Computed values

Crystal, Space group, System, Functional, Remark, Computed electronic band gap [eV], measured
Mg2Zn3SSe4, #160, -, HSE06, -, 2.7, -
LiAgGeO3, #19, -, PBEsol+D3(BJ), -, 0.9, -
lithium peroxide, #189, at 9 GPa, LDA, -, 1.8, "LiO (P63/mmc) at ambient pressure: optical gap = 3.0 eV (powder, 295 K, UV/Vis diffuse reflectance)"
Pb4SSe3, #160, -, GW (G0W0 from HSE06), -, 1.5, -
Ti2Mn3Fe, R-3m, on the lattice of Sc2Mn3Fe, r²SCAN, doubtful, 0.0, -
scheelite lutetium niobate, #88, -, RS-DDH+SOC, -, 5.9, -
CuMgZnAlTe4, #82, -, PBEsol+U, -, 1.6, -
Ti3VCr2N6, #12, -, HSE06, -, 0.0, -
WTa2V3C3, #156, -, HSE06, -, 0.0, -
SiGeS4, #4, -, PBE0, -, 4.4, -
Na2YBiTe4, P2/m, +2% biaxial strain in the (100) plane, GW (G0W0 from r2SCAN), -, 2.0, -
Sc2SnSb, #166, using the Sc2SnAs cell parameters, GGA-PBEsol, -, 0.0, -
Ti3MoGe2, #10, -, LAK, -, 0.0, -
KBiTi2O6, P4mm, -, HSE06, doubtful: it relaxed to a cell whose proportions differ from the given one's by over 8%, 4.0, "K0.5Bi0.5TiO3 (alloy, P4mm): optical gap = 3.01 eV (ceramic, direct, (αhν)^2 plot, UV-visible Tauc plot)"
Hf3C2P, P-3m1, -, HSE06, -, 0.0, -
Ga5Al3Sb4As4, #38, +3% [100] uniaxial strain, LDA, doubtful: the gap is so narrow that the bands may be crossed or inverted, 0.0, -
TaTiZn4, #47, using the ZrTiZn4 cell parameters, HSE06, -, 0.0, -
indium monosulfide, #160, using the InSe cell parameters, DD-r2SCANH, -, 1.7, "unstrained InS (orthorhombic, Pnnm): band gap = 2.07 eV (4.2 K)"
SrNi2Ge2, #139, -, PBEsol+DMFT, -, 0.0, "band gap = 0 eV (ThCr2Si2 type, a metal, no gap)"
Ga5PAs4, #119, -, GGA-PBEsol, -, 0.7, "GaP0.2As0.8 (alloy, F-43m): band gap = 1.67 eV (polycrystal, 1e+17 carriers per cm³, 300 K, direct, electroreflectance)"
chalcopyrite silver indium telluride, -, +2.25% [110] uniaxial strain, HSE06, -, 1.0, unstrained AgInTe2 (I-42d): band gap = 1.0 eV
BaLiIn3, #119, -, HSE06, -, 0.0, -
K2NiF4-type rubidium tetrafluoromanganate(II), -, -, r²SCAN, not the ground state, 2.3, -
HfMoS3Te, #156, at 1 GPa, MS-PBEl, -, 0.0, -
FrKI2, #166, +1.5% (0001) biaxial strain, HSE06, -, 4.5, -
InGaAl2P4, #160, -, HSE06, -, 1.9, -
sulfur dioxide, #19, -, rVV10, -, 2.5, -
TiSSe, P63mc, on the lattice of SnSSe, LDA, doubtful: the gap is so narrow that the bands may be crossed or inverted, 0.1, -
Ta3NbSb4O4, #1, -, HSE06, -, 0.0, -
YRuCu, #74, "+2% (001) biaxial strain, out-of-plane dimension fixed", r²SCAN, -, 0.0, -
CsPdO6Br, P312, -, DD-RSH-CAM, -, 4.8, -
CsRbK2ZnAs2, #160, -, HSE06, -, 1.2, -